Within HSE06 hybrid DFT, monoclinic CsKSb2O4 in No. 5 is found to have an average volume per atom of 24 Å³/atom.

Within HSE12s, tetragonal HfNb2N in No. 129 is found to have an average volume per atom of 15 Å³/atom.

Co2NiAl in P4/mmm (at 6 GPa) was studied in HSE06 hybrid DFT, where its average volume per atom equals 11 Å³/atom.

trigonal TiMo5 in No. 164 was studied in r2SCAN meta-GGA, where its average volume per atom equals 16 Å³/atom.

tetragonal Ti3Mo2Cu in No. 123 was studied in optPBE-vdW, where its average volume per atom equals 16 Å³/atom.

Within WC, L10 VPt (+1% (001) biaxial strain) is found to have an average volume per atom of 14 Å³/atom. In experiments on unstrained VPt (P4/mmm), the volume is 14.08 Å³/atom (diffraction).

tetragonal LiCdPTe4 in No. 82 ([110] axis strained uniaxially by -1.6%) was studied in HSE06 hybrid DFT, where its average volume per atom equals 34 Å³/atom.

Within DFT (PBEsol), monoclinic Ba2Cu2Cd2S5 in No. 12 ([001] axis strained uniaxially by -2%) is found to have an average volume per atom of 22 Å³/atom.

orthorhombic WCo in No. 51 was studied in DFT (PBEsol), where its average volume per atom equals 13 Å³/atom.

Within r2SCAN meta-GGA, Al2In2N2PAs in Pmm2 (+2% biaxial strain in the (100) plane) is found to have an average volume per atom of 18 Å³/atom.

Within HSE12s, hexagonal ScZn2 in No. 191 is found to have an average volume per atom of 18 Å³/atom.

Within r2SCAN0+SOC, triclinic ScIn2AuO6 in No. 2 is found to have an average volume per atom of 12 Å³/atom.

tetragonal Mg2SeTe in No. 123 was studied in DFT-LDA, where its average volume per atom equals 23 Å³/atom.

orthorhombic Ti2Rh2CoNi3 in No. 69 was studied in r2SCAN meta-GGA, where its average volume per atom equals 12 Å³/atom.

orthorhombic Cd6S5Se in No. 25 was studied in PET-MAD-S 1.6 (machine-learned potential), where its average volume per atom equals 26 Å³/atom.

trigonal PbGe2SeTe2 in No. 156 was studied in DFT-LDA, where its average volume per atom equals 26 Å³/atom.